cubic neodymium gallate (NdGaO3) [Pm-3m, cubic] by MACE-MPA-0 (machine-learned potential) => average volume per atom 11.7 Å^3/atom; vs experiment: NdGaO3 (Pnma): volume 11.44 Å³/atom (diffraction)
defect chalcopyrite cadmium gallium selenide by PBEsol => Voigt–Reuss–Hill shear modulus 20.35 GPa, isotropic Young's modulus in the Voigt–Reuss–Hill (VRH) scheme 51.50 GPa, elastic stiffness c11 53.18 GPa, elastic stiffness c12 23.42 GPa, elastic stiffness c13 30.77 GPa